According to r²SCAN, the (001) surface of ZrTaSb [I4/mmm] has a surface energy of 1.01 J/m².
According to r²SCAN, the (20-1) surface of Bi2WO6 [C2/m] has a surface energy of 0.51 J/m².
At the HSE level, Ca4H6O [P4_2/nmc] shows a calculated least direct gap of 4.17 eV, a density of 1.91 g/cm³ and an energy above competing phases of 23 meV/atom.
According to r²SCAN, FeNa2KO3 [Pnma] has a magnetic moment of 0.00 μB per atom.
At the r²SCAN+DMFT at 600 K with a fixed double counting level, Fe3W2Si [P6_3/mmc] (double counting: fixed, kelvin: 600) shows a magnetic ions' share of the states at the poorer edge of the gap by DMFT, taken as 0 if there is no gap or a wide band sets it of 0.00 %.
At the r²SCAN+U level, MgV2O2F6 [P1] (remark: not an altermagnet) shows a spin polarisation of a current along its best direction of 0.00 %, a largest altermagnetic splitting of 0.00 eV and a mean altermagnetic splitting of 0.000 eV.
At the r²SCAN level, Co4ZrHfB4 (104) [P4/mmm] (no spin) shows a surface energy of 2.91 J/m².
At the r²SCAN level, Be3Hf2 [Cmcm] shows a calculated band gap of 0.00 eV.
According to r²SCAN+U, Ti7Li4O16 [Pnnm] has a formation energy of -3.10 eV per atom.
According to r²SCAN, RuTiBiO6 [P312] has a shear modulus of 67 GPa and a Young's modulus of 174 GPa.
According to r²SCAN, Fe13Ge2 [P-1] has a shear modulus of 75 GPa and a Young's modulus of 196 GPa.
At the r²SCAN+DMFT at 600 K level, TaSc3N4 [Cmmm] shows a magnetic ions' share of the states at the poorer edge of the gap by DMFT, taken as 0 if there is no gap or a wide band sets it of 0.00 %.
According to r²SCAN+U, ilmenite-type MnGeO3 [R-3] has a shear modulus of 70 GPa and a Young's modulus of 186 GPa.
According to r²SCAN, 2H-CoBaO3 (10-10) has a work function of 3.34 eV.
According to HSE, AgCuGa2Te2Se2 [C2] has a calculated band gap of 1.19 eV.
According to HSE, perovskite MnYbO3 has a calculated least direct gap of 2.29 eV, a density of 8.26 g/cm³ and an energy above competing phases of 51 meV/atom. Experiment gives MnYbO3 (P63cm) an optical gap of 1.35 eV (powder, absorption edge).
According to r²SCAN, Cu2B2Se3S [C2] has a formation energy of -0.24 eV per atom.
According to r²SCAN+rVV10, HPOI3AsF6 [Pnma] has a volume of 20.2 Å³ per atom.
According to diffusion Monte Carlo on cohesion (with LDA's fixed nodes), X2-Y2SiO5 [C2/c] has a cohesive energy by diffusion Monte Carlo of 7.15 eV per atom.
At the r²SCAN level, TiMoB2 [Pmc21] shows a volume of 10.3 Å³ per atom.
According to r²SCAN+rVV10, InMg2CuS4 [I-42m] has a density of 3.40 g/cm³, an energy above competing phases of 44 meV/atom and a cohesive energy of 3.96 eV/atom.
According to r²SCAN, the (01-18) surface of Hf3NbC4 [R-3m] has a work function of 3.72 eV.
According to r²SCAN, Co2Fe13 [C2/m] has a formation energy of -0.07 eV per atom.
At the vdW-DF-cx level, Ge2Te3 [R-3m] shows a volume of 26.6 Å³ per atom.
At the r²SCAN+DMFT at 600 K with a fixed double counting, paramagnetic level, Fe4NdB4 [P4_2/n] (remark: 4f levels left out; 4f moments left out) shows a paramagnet's gap by DMFT of 0.0 eV, a mass enhancement by DMFT of 1.48, an electronic heat capacity coefficient γ by DMFT, per formula unit of 32.6 mJ/(mol K²), a largest instantaneous local moment along one axis by DMFT of 1.76 μB and a paramagnet's largest lasting local moment along one axis by DMFT of 0.32 μB.
According to r²SCAN, Co7Ti [Fm-3m] has a largest atomic moment of 2.04 μB, a magnetisation of 1.36 T, a size of the spin polarisation at Fermi level of 70 % and a lead of parallel spins over the best other order of 125 meV per magnetic atom.
According to LDA, CrB-type PbBa has a volume of 38.4 Å³ per atom.
According to the RPA on formation and cohesion (on r²SCAN's orbitals), Ti2Rh6B [Fm-3m] (remark: from hcp Ti) has a formation energy by the RPA of -0.68 eV per atom.
At the r²SCAN level, MgSc3C4 (100) [Immm] shows a work function of 3.01 eV.
At the HSE level, Ruddlesden–Popper Ti2Sr3O7 [I4/mmm] shows a calculated least direct gap of 3.73 eV and a calculated band gap with spin-orbit coupling of 3.44 eV. In experiments on Ti2Sr3O7 (I4/mmm), the band gap is 3.22 eV (powder, photoelectrochemical photocurrent spectrum).
At the r²SCAN level, Sn2Pd2Mg [Pmmn] shows a density of 8.00 g/cm³, an energy above competing phases of -1 meV/atom, a cohesive energy of 3.82 eV/atom and a states at Fermi level of 0.31 per eV per atom.
According to r²SCAN+U+rVV10, Fe2(C2O4)(HPO4)2·2H2O [P-1] has a formation energy of -1.62 eV per atom.